Simulation summary

Hf3VCN3 in Pmmm by DFT-r2SCAN (remark: doubtful) -> density of electronic states g(E) within roughly 0.2 eV on either side of the Fermi level 0.234 states/eV per atom, maximum local spin moment 2.171 μB
orthorhombic Ti3MoCN3 in Pmm2, No. 25 by AM05 -> density of electronic states g(E) within roughly 0.2 eV on either side of the Fermi level 0.435 states/eV per atom
Y3ScCu4 in P4/mmm by DFT-HSE06 -> density of electronic states g(E) within roughly 0.2 eV on either side of the Fermi level 0.491 states/eV per atom
ZrCoZnIn in F-43m by DFT (LDA) -> density of electronic states g(E) within roughly 0.2 eV on either side of the Fermi level 0.428 states/eV per atom, mean carrier speed at the Fermi energy 1.904 10⁵ m/s
NbV$_{2}$B$_{6}$ in #191 by DFT-HSE06 -> density of electronic states g(E) within roughly 0.2 eV on either side of the Fermi level 0.326 states/eV per atom
ZrOsGa in P-62m by DFT-PBEsol -> density of electronic states g(E) within roughly 0.2 eV on either side of the Fermi level 0.245 states/eV per atom, Hill shear modulus 111.3 GPa, Hill-averaged Young's modulus 282.6 GPa, C$_{11}$ 351.8 GPa, C$_{12}$ 132.8 GPa, C$_{13}$ 152.8 GPa
MnSb$_{2}$ in #58 by optB86b-vdW -> density of electronic states g(E) within roughly 0.2 eV on either side of the Fermi level 0.463 states/eV per atom, spin polarization near the Fermi level -66.51 %, maximum local spin moment 1.083 μB [lab value: ordered moment = 2.7 μB (for Mn, 4 K, powder neutron diffraction)]
InAl$_{4}$N$_{2}$As$_{3}$ in #160, in the unit cell of InGa$_{4}$N$_{2}$As$_{3}$ by vdW-DF-cx -> density of electronic states g(E) within roughly 0.2 eV on either side of the Fermi level 0.073 states/eV per atom
Ti2Ru3 in I4/mmm by r2SCAN-L -> density of electronic states g(E) within roughly 0.2 eV on either side of the Fermi level 0.752 states/eV per atom
Ta$_{2}$Ag in #139 by BEEF-vdW -> density of electronic states g(E) within roughly 0.2 eV on either side of the Fermi level 0.636 states/eV per atom, mean carrier speed at the Fermi energy 5.269 10⁵ m/s
fcc Au, +1.5% (111) biaxial strain by DFT-r2SCAN -> density of electronic states g(E) within roughly 0.2 eV on either side of the Fermi level 0.270 states/eV per atom, mean carrier speed at the Fermi energy 14.29 10⁵ m/s, intraband plasma frequency ω$_{p}$ (isotropic average) 9.116 eV, ω$_{p}$ (basal plane) 9.080 eV, intraband plasma frequency ω$_{p}$ (E ∥ c) 9.188 eV, ⟨ρλ⟩ (orientational average) 8.547 10⁻¹⁶ Ω m² [lab value: unstrained Au (Fm-3m): plasma energy = 8.7 eV, plasma energy = 9.1 eV (Drude model parameter), plasma energy = 8.83 eV (optical constants)]
Ti$_{4}$GaSnN$_{2}$ in #187, in the unit cell of Zr$_{4}$GaSnN$_{2}$ by r2SCAN+SOC -> density of electronic states g(E) within roughly 0.2 eV on either side of the Fermi level 0.692 states/eV per atom
Ta$_{5}$Ni in #12 by r2SCAN+rVV10 -> density of electronic states g(E) within roughly 0.2 eV on either side of the Fermi level 0.828 states/eV per atom
Ta2Ge in I4/mmm by DFT (LDA) -> density of electronic states g(E) within roughly 0.2 eV on either side of the Fermi level 0.475 states/eV per atom, mean carrier speed at the Fermi energy 5.468 10⁵ m/s
TiRh2Sn in I4/mmm by MS1 -> density of electronic states g(E) within roughly 0.2 eV on either side of the Fermi level 0.327 states/eV per atom, mean carrier speed at the Fermi energy 2.662 10⁵ m/s
NbVRuC in P-3m1 by optB88-vdW -> density of electronic states g(E) within roughly 0.2 eV on either side of the Fermi level 0.766 states/eV per atom
Zr5Ru in Cmmm, on the lattice of Nb5Ru by r2SCAN+SOC -> density of electronic states g(E) within roughly 0.2 eV on either side of the Fermi level 0.920 states/eV per atom
ScPt$_{2}$Ga in #123 by optB88-vdW -> density of electronic states g(E) within roughly 0.2 eV on either side of the Fermi level 0.408 states/eV per atom, mean carrier speed at the Fermi energy 6.036 10⁵ m/s
CuAl$_{3}$ in #221 by AM05 -> density of electronic states g(E) within roughly 0.2 eV on either side of the Fermi level 0.361 states/eV per atom, mean carrier speed at the Fermi energy 11.99 10⁵ m/s
Cu$_{3}$Sn in #194 by WC (remark: doubtful) -> density of electronic states g(E) within roughly 0.2 eV on either side of the Fermi level 0.290 states/eV per atom
CoCuPt$_{8}$ in #65 by DFT-HSE06 -> density of electronic states g(E) within roughly 0.2 eV on either side of the Fermi level 0.523 states/eV per atom, spin polarization near the Fermi level -31.89 %, maximum local spin moment 2.485 μB
1T-VSe2 in P-3m1, -1.6% biaxial strain in the (0001) plane by SCAN -> density of electronic states g(E) within roughly 0.2 eV on either side of the Fermi level 0.503 states/eV per atom, mean carrier speed at the Fermi energy 1.950 10⁵ m/s, spin polarization near the Fermi level 74.61 %, maximum local spin moment 1.325 μB
ScAgCuIn in #216, -2% (001) biaxial strain by DFT-HSE06 -> density of electronic states g(E) within roughly 0.2 eV on either side of the Fermi level 0.296 states/eV per atom, mean carrier speed at the Fermi energy 7.209 10⁵ m/s, strain-induced change in total energy 3.517 meV atom⁻¹, mean biaxial stress (tension positive) -1.521 GPa
ZrSn$_{2}$Te$_{6}$ in #148 by DFT (LDA) -> density of electronic states g(E) within roughly 0.2 eV on either side of the Fermi level 0.764 states/eV per atom, Hill shear modulus 8.69 GPa, Hill-averaged Young's modulus 24.37 GPa, C$_{11}$ 66.04 GPa, C$_{12}$ 32.26 GPa, C$_{13}$ 33.44 GPa
Ti$_{2}$WNi in #225, uniaxially strained by +0.5% along [001] by HSEsol+SOC -> density of electronic states g(E) within roughly 0.2 eV on either side of the Fermi level 0.306 states/eV per atom, mean carrier speed at the Fermi energy 3.542 10⁵ m/s, strain-induced change in total energy 0.272 meV atom⁻¹, applied uniaxial stress (σ > 0 for tension) 1.296 GPa
La$_{2}$RhAuC in #123 by DFT-PBEsol -> density of electronic states g(E) within roughly 0.2 eV on either side of the Fermi level 0.481 states/eV per atom, Hill shear modulus 40.63 GPa, Hill-averaged Young's modulus 107.9 GPa, C$_{11}$ 172.0 GPa, C$_{12}$ 49.91 GPa, C$_{13}$ 50.68 GPa
B$_{3}$N$_{2}$As in #156, pressurized to 4 GPa by TASK -> density of electronic states g(E) within roughly 0.2 eV on either side of the Fermi level 0.067 states/eV per atom
titanium gold nitride (Ti3AuN) in Pm-3m, +3% biaxial strain in the (001) plane, other dimensions held by HISS (remark: doubtful: the cells may be in different spin or electronic states, so their differences needn't come from the stated change) -> density of electronic states g(E) within roughly 0.2 eV on either side of the Fermi level 0.247 states/eV per atom, spin polarization near the Fermi level 9.99 %, maximum local spin moment 0.734 μB, strain-induced change in total energy -12.40 meV atom⁻¹
Sr2IrRuFe2Sn4 in C222 by HSEsol -> density of electronic states g(E) within roughly 0.2 eV on either side of the Fermi level 0.326 states/eV per atom, spin polarization near the Fermi level 32.81 %, maximum local spin moment 3.268 μB
TaNbMo in Imma by DFT-HSE06 -> density of electronic states g(E) within roughly 0.2 eV on either side of the Fermi level 0.349 states/eV per atom
AgPdGa in #187, in the unit cell of MgPdGa by WC -> density of electronic states g(E) within roughly 0.2 eV on either side of the Fermi level 0.352 states/eV per atom, mean carrier speed at the Fermi energy 8.856 10⁵ m/s
ZrV2CuN in P4/mmm by DFT-r2SCAN -> density of electronic states g(E) within roughly 0.2 eV on either side of the Fermi level 0.619 states/eV per atom